N1 Nb1 O1 (space group I41md, #109), +1.5% (001) biaxial strain by LAK -> calculated VBM–CBM gap 1.51 eV [experimental value: N1 Nb1 O1 (P21/c): band gap 2.1 eV (film)]
Hf1 Te4 Ti1 (space group P-3m1, #164), -1.5% strain along [11-20], no Poisson relaxation by PBE+D3(BJ) -> calculated VBM–CBM gap 0.00 eV
In1 N2 Sc1 (space group C2/m, #12), -2.25% (001) biaxial strain by r2SCAN -> calculated VBM–CBM gap 1.84 eV
Mo1 Si6 W2 (space group C222, #21), +2.4% (100) biaxial strain by HSE06 -> calculated VBM–CBM gap 0.35 eV